First-principles data

compound  symmetry  case  functional  remark  result  experiment
HfO4Sn  Cmmm  neutral Hf-on-Sn antisite, periodic cell with 24 atoms  HSE06@PBE  -  calculated widest gap near the Fermi level 4.375 eV; calculated gap between filled and empty levels 4.375 eV  -
GeMg2O6Si  Cm  neutral native O interstitial, periodic cell with 30 atoms  PBE  -  calculated widest gap near the Fermi level 3.278 eV; calculated gap between filled and empty levels 3.278 eV  -
kesterite CZTS  -  neutral H interstitial defect, periodic cell with 32 atoms  LDA+U  -  calculated widest gap near the Fermi level 0.331 eV; calculated gap between filled and empty levels 0.000 eV  -
K2O3Sn2  I2_13  -  LDA  -  calculated widest gap near the Fermi level 1.116 eV; calculated gap between filled and empty levels 1.116 eV  -
Ge5N8Si  I-4  neutral Cu interstitial defect, periodic cell with 28 atoms  PBE  doubtful: the moment doesn't fit the electron count, so bands are partly filled on this k-mesh  calculated widest gap near the Fermi level 1.985 eV; calculated gap between filled and empty levels 0.000 eV  -
tetragonal perovskite lead titanate  -  substitutional N on the O site (1-fold site), 5.56% N doping, +0.5% biaxial strain in the (001) plane  PBE  doubtful  calculated widest gap near the Fermi level 1.591 eV  -
As2GaIn2P  Imm2  neutral As vacancy (next to 2 Ga and 2 In), periodic cell with 30 atoms  HSE03  -  calculated widest gap near the Fermi level 1.169 eV; largest spin moment on one atom 0.041 μB  -
Sc2YInAl2N6  P1  C substituting for N (site 2 of 6), 5.56% C  r2SCAN+rVV10  -  calculated widest gap near the Fermi level 1.697 eV; calculated gap between filled and empty levels 0.898 eV  -
KLiTe  P4/nmm  substitutional Ba on the K site, 1 out of 8  HSEsol  doubtful: the moment doesn't fit the electron count, so bands are partly filled on this k-mesh  calculated widest gap near the Fermi level 3.100 eV; calculated gap between filled and empty levels 0.000 eV; net spin moment of the cell 0.750 μB; largest spin moment on one atom 0.137 μB  -
Cl3K2Rb  I4/mmm  substitutional Br on the Cl site (next to 2 K and 4 Rb), 1 out of 15  LDA  -  calculated widest gap near the Fermi level 4.569 eV; calculated gap between filled and empty levels 4.569 eV  -
AlGaN2  Pmc2_1  neutral N vacancy (site 2 of 2), periodic cell with 32 atoms  PW91  doubtful: the moment doesn't fit the electron count, so bands are partly filled on this k-mesh  calculated widest gap near the Fermi level 2.331 eV; calculated gap between filled and empty levels 0.000 eV  -
PbFCl-type lanthanum oxychloride  -  substitutional S on the Cl site, 1 out of 16  PBEsol  -  calculated widest gap near the Fermi level 3.180 eV; calculated gap between filled and empty levels 0.298 eV  -
HfSSe  P-3m1  -  HSEsol  -  calculated widest gap near the Fermi level 1.173 eV; calculated gap between filled and empty levels 1.173 eV  -
MoSe2Te2W  P3m1  substitutional S on the Se site (site 1 of 4), 1 out of 12  rVV10  -  calculated widest gap near the Fermi level 0.470 eV; calculated gap between filled and empty levels 0.470 eV  -
PZT 50/50  Imm2  neutral Ti-on-Zr antisite, periodic cell with 40 atoms  HSEsol  -  calculated widest gap near the Fermi level 3.675 eV; calculated gap between filled and empty levels 3.675 eV  -
AlAs3Ga2  Cm  substitutional Ge on the As site (next to 1 Al and 3 Ga), -1% (001) epitaxial strain, dopant fraction 1/15  PBE  -  calculated widest gap near the Fermi level 1.011 eV; calculated gap between filled and empty levels 0.000 eV  -
cassiterite (tin dioxide)  -  substitutional Si on the Sn site, 1 out of 8  PBE  -  calculated widest gap near the Fermi level 1.080 eV; calculated gap between filled and empty levels 1.080 eV  SnO2 (P42/mnm): band gap = 3.5 eV (n-type electrode)
CoF4Fe  Cmmm  neutral Co vacancy, periodic cell with 24 atoms  PBE  doubtful: the moment doesn't fit the electron count, so bands are partly filled on this k-mesh  calculated widest gap near the Fermi level 0.562 eV; calculated gap between filled and empty levels 0.015 eV  -
Ga4Al3As7  Cm  P substituting for As (site 3 of 7), 1 in 21  r²SCAN  -  calculated widest gap near the Fermi level 1.347 eV; calculated gap between filled and empty levels 1.347 eV  -
Al5InN6  P3m1  substitutional C on the N site (site 4 of 6), x_C = 16.7%  HSE06  -  calculated widest gap near the Fermi level 0.270 eV; calculated gap between filled and empty levels 0.000 eV  -
Se3TeW2  Pmn2_1  substitutional I on the Se site (site 1 of 3), x_I = 16.7%  MS2  -  calculated widest gap near the Fermi level 0.309 eV; calculated gap between filled and empty levels 0.000 eV  -
AlGa3P4  P-42m  substitutional Si on the Ga site (site 1 of 2), 16.7% Si doping, +2.4% biaxial strain in the (001) plane  PBE+D4  -  calculated widest gap near the Fermi level 0.930 eV; calculated gap between filled and empty levels 0.000 eV  -
vacancy-ordered double perovskite Rb2TeBr6  Fm-3m  -  HSE06@PBE  -  calculated widest gap near the Fermi level 2.663 eV; calculated gap between filled and empty levels 2.663 eV  optical gap = 2.07 eV (powder, UV-visible absorption edge)
AlGaIn2O6  P-6m2  neutral Al-on-In antisite, periodic cell with 30 atoms  HSE06@PBE  -  calculated widest gap near the Fermi level 3.096 eV; calculated gap between filled and empty levels 3.096 eV  -